{"formula": "delta-TaN", "sg": "Fm-3m", "xc": "rSCAN", "remark": "doubtful", "electronic DOS in a window of about ±0.2 eV centered on the Fermi energy [states/eV per atom]": 0.370}
{"formula": "Al2PAs", "sg": "R3m", "xc": "r2SCAN", "average electron effective mass [m0]": 0.33}
{"formula": "ZrMoN2", "sg": "No. 164", "xc": "PET-OMat-S (machine-learned potential)", "bulk elastic modulus [GPa]": 259}
{"formula": "MgCdZnO3", "sg": "No. 8", "case": "under biaxial strain of +3% in the (001) plane, other dimensions fixed", "xc": "PBE", "average nearest-neighbour interatomic distance [Å]": 2.067, "shortest bond length from Zn to its first coordination sphere [Å]": 2.016, "longest Zn bond length in the first coordination shell [Å]": 2.094}
{"formula": "Sb2MnFeO6", "sg": "No. 146", "xc": "PBEsol", "remark": "not the ground state; doubtful", "net magnetization [μ_B/atom]": 0.70}
{"formula": "Hf5NbN6", "sg": "No. 12", "case": "+1.5% (001) biaxial strain", "xc": "PET-OMat-S (machine-learned potential)", "cell volume per atom [Å^3/atom]": 11.8}
{"formula": "Ruddlesden-Popper Sr2TiO4", "sg": "I4/mmm", "case": "+0.75% biaxial strain in the (100) plane", "xc": "PET-MAD-S 1.6+D3(BJ) (machine-learned potential)", "cell volume per atom [Å^3/atom]": 13.6, "experimental value": "unstrained Sr2TiO4 (I4/mmm): volume = 13.58 Å³/atom (diffraction)"}
{"formula": "Ga2STe2", "sg": "No. 160", "xc": "PBE+D3(BJ)", "E_f [eV per atom]": -0.31}
{"formula": "ordered SnS0.5Se0.5", "case": "2D form", "xc": "r2SCAN", "CBM depth below vacuum [eV]": 3.20}
{"formula": "ordered Ge0.5Si0.5C", "sg": "No. 187", "case": "[0001] axis strained uniaxially by -1%", "xc": "PBE+D3(BJ)", "hole conductivity effective mass (directional harmonic mean) [m0]": 0.519}
{"formula": "Ba2FeTeO6", "sg": "No. 123", "case": "P4/mmm site ordering, fraction of unlike pairs = 67%", "xc": "MACE-MPA-0 (machine-learned potential)", "total-energy difference E − E(ordered Fm-3m) [meV per atom]": 55.19}
{"formula": "Cd4Pb2S3Se3", "sg": "P3m1", "xc": "revTPSS", "hole conductivity effective mass (directional harmonic mean) [m0]": 0.884}
{"formula": "InCr3O4Cl4", "case": "sheet, +1.5% biaxial strain in its plane", "xc": "HSE06", "remark": "doubtful", "VBM depth below vacuum [eV]": 7.62}
{"formula": "ordered As2S1.5Te1.5", "sg": "No. 12", "xc": "rVV10", "E_f [eV per atom]": -0.04}
{"formula": "Al6PAs5", "sg": "No. 8", "xc": "r2SCAN", "hole conductivity effective mass (directional harmonic mean) [m0]": 0.282}
{"formula": "Zr3TiN4", "sg": "P4/mmm", "case": "+0.75% biaxial strain in the (001) plane", "xc": "LDA (VWN)", "computed band gap [eV]": 0.00}